compound & symmetry & system & method & remark & result & measured \\
\hline
LaBi$_3$S$_6$ & P2$_1$/m & - & r2SCAN meta-GGA & - & density 6.31 g/cm³; energy above competing phases 24 meV/atom; cohesive energy 3.77 eV/atom & - \\
Eu$_2$Zn$_2$P$_3$ & C2/m & (100) surface & r2SCAN+rVV10 & - & work function 4.09 eV & - \\
Zr$_2$Co$_2$Zn & P4/mbm & - & r2SCAN meta-GGA & - & shear modulus 54 GPa; Young's modulus 141 GPa & - \\
Ba2HfTiO6 & Fm-3m & - & HSE06 hybrid DFT & - & computed band gap 4.02 eV & BaHf0.5Ti0.5O3 (alloy, amorphous): optical gap = 4.6 eV (film, direct allowed transition fit, spectroscopic ellipsometry) \\
AgZn2AlTe4 & I-4 & - & r2SCAN+rVV10 & - & formation energy -0.45 eV per atom & - \\
Ba$_2$CdAs$_2$ & Ibam & - & r2SCAN meta-GGA & - & bulk modulus 41 GPa & - \\
zinc-blende copper(I) bromide & - & - & r2SCAN meta-GGA & - & volume 22.6 Å³ per atom & volume = 23.09 Å³/atom (diffraction) \\
Sr3Ga2O6 & P21 & gap: HSE06 & the Bethe-Salpeter equation (on r2SCAN's bands) & - & binding energy of the lowest singlet exciton by the Bethe-Salpeter equation 0.538 eV; height of the first bright exciton above the lowest singlet 48 meV; separation of the lowest singlet from the first that isn't dark 0.000 meV; total oscillator strength of the first bright exciton 0.46 per nm³; best-polarised oscillator strength of the first bright exciton 1.4 per nm³ & - \\
V$_{16}$OSe$_{15}$ & Fmm2 & - & HSE06 hybrid DFT & - & computed band gap 2.44 eV & - \\
SrLa$_2$Sc$_2$O$_7$ & I4/mmm & - & r2SCAN meta-GGA & - & density 5.52 g/cm³; energy above competing phases 42 meV/atom; cohesive energy 6.78 eV/atom & - \\
KNaSmNbO5 & P4/nmm & - & r2SCAN meta-GGA & - & density 4.81 g/cm³; energy above competing phases -13 meV/atom & - \\
Cu$_2$As & P4/nmm & - & r2SCAN meta-GGA & - & magnetic moment 0.00 μB per atom & - \\
NpTi$_2$O$_6$ & C2/m & - & r2SCAN+U & - & shear modulus 71 GPa; Young's modulus 186 GPa & - \\
Nb$_3$GaC$_2$ & P6$_3$/mmc & (0001) surface, slab: large & RPBE & - & adsorption energy of OH by RPBE -1.604 eV & - \\
TiSn2O6 & P42/mnm & (110) surface & r2SCAN meta-GGA & - & ionization energy 7.70 eV & - \\
CuGeAsTe & I2$_1$2$_1$2$_1$ & - & HSE06 hybrid DFT & - & computed band gap 0.47 eV & - \\
AgMg$_2$InS$_4$ & Cm & - & r2SCAN meta-GGA & - & bulk modulus 55 GPa & - \\
Ta4Cr3 & P6/mmm & - & r2SCAN meta-GGA & - & magnetic moment 0.03 μB per atom & - \\
Ag$_2$HgSe$_2$ & P2$_1$/c & - & r2SCAN+rVV10 & - & shear modulus 13 GPa; Young's modulus 37 GPa & - \\
sulvanite-type copper tantalum sulfide & P$\bar{4}$3m & (311) surface & r2SCAN meta-GGA & may be polar & surface energy 0.68 J/m² & - \\
Sr$_2$MnSn$_2$O$_8$ & C2/m & (110) surface & r2SCAN+rVV10 & - & surface energy 1.23 J/m² & - \\
CrB-type NbB & Cmcm & (010) surface & r2SCAN meta-GGA & - & adsorption energy of H by r2SCAN -0.99 eV; adsorption energy of N by r2SCAN -2.90 eV; adsorption energy of H less that of N by r2SCAN 1.907 eV & - \\
W$_3$B$_2$ & Fddd & - & r2SCAN meta-GGA & - & volume 11.9 Å³ per atom & - \\
HgCdOSe & Pca2$_1$ & - & r2SCAN meta-GGA & - & energy of the cheapest swap of two unlike atoms 0.41 eV & - \\